Compound	Symmetry	Case	Method	Volume [Å³ per atom]	lab value
monoclinic NbTi<sub>3</sub>O<sub>8</sub>	No. 12	(001) in-plane biaxial strain of -2.4%	PET-MAD-S 1.6 (machine-learned potential)	10.6	-
cubic K<sub>2</sub>SnCl<sub>6</sub>	No. 225	at a pressure of 1 GPa	DFT-PBEsol	25.9	K2SnCl6 (Fm-3m) at ambient pressure: volume 27.64 Å³/atom (diffraction)
rhombohedral InScO<sub>3</sub>	No. 161	-	DFT (r2SCAN)	12.3	-
monoclinic HfWTi<sub>2</sub>O<sub>8</sub>	No. 6	uniaxially strained by -4.5% along [100]	DFT-PBEsol	11.0	-
rhombohedral TiMoCN	No. 160	-	DFT-PBE	10.1	-
V2SSeTe2	P3m1	-	PBE+D3(BJ)	20.4	-
tetragonal LaMn<sub>2</sub>Si<sub>2</sub>	No. 139	uniaxially strained by +4.5% along [110]	MACE-MPA-0 (machine-learned potential)	17.8	unstrained LaMn2Si2 (I4/mmm): volume 18.03 Å³/atom (diffraction)
rhombohedral Co<sub>4</sub>NiSi<sub>10</sub>	No. 166	(10-10) in-plane biaxial strain of +2.4%	GFN1-xTB (tight binding)	14.2	-
Pt5PdGe2Si	Amm2	+2.4% biaxial strain in the (001) plane	rev-vdW-DF2	15.6	-
TaSi5C6	P3m1	-	WC	11.1	-
potarite (PdHg)	P4/mmm	-	MACE-MPA-0 (machine-learned potential)	18.0	volume 16.95 Å³/atom (diffraction)
tetragonal SrZrO<sub>3</sub>	No. 99	-	MACE-MPA-0 (machine-learned potential)	14.9	SrZrO3 (Pnma): volume 13.79 Å³/atom (diffraction)
wurtzite SiC	-	-	DFT (LDA)	10.3	volume 10.34 Å³/atom (diffraction)
tetragonal RuNi<sub>3</sub>CuAl<sub>5</sub>	No. 99	-	DFT (r2SCAN)	12.3	-
Ga4PAs3	Cm	-	rSCAN	22.1	-
Ba2CoWO6	Fm-3m	-	PET-OMat-S (machine-learned potential)	13.9	volume 13.33 Å³/atom (diffraction)
rock-salt PbTe	Fm-3m	-	DFT-PBEsol	33.3	volume 33.36 Å³/atom (120 K, diffraction)
rutile GeO<sub>2</sub>	-	at a pressure of 12 GPa	DFT-PBEsol	9.0	GeO2 (P42/mnm) at ambient pressure: volume 9.26 Å³/atom (diffraction)
B2 RuTa	Pm-3m	-	PET-MAD-S 1.6 (machine-learned potential)	15.7	volume 16.19 Å³/atom (diffraction)
monoclinic Na<sub>2</sub>CoSiO<sub>4</sub>	No. 12	-	DFT-PBE	9.9	-
monoclinic Ru<sub>3</sub>Te<sub>5</sub>Se	No. 8	-	PET-OMat-S (machine-learned potential)	23.4	-
orthorhombic Na<sub>2</sub>InMnF<sub>8</sub>	No. 63	-	PBE+U	14.2	-
tetragonal NdZn<sub>2</sub>Si<sub>2</sub>	No. 139	at a pressure of 8 GPa	DFT (r2SCAN)	16.6	-
monoclinic Ru<sub>2</sub>IrNiSi<sub>8</sub>	No. 10	-	DFT (r2SCAN)	14.5	-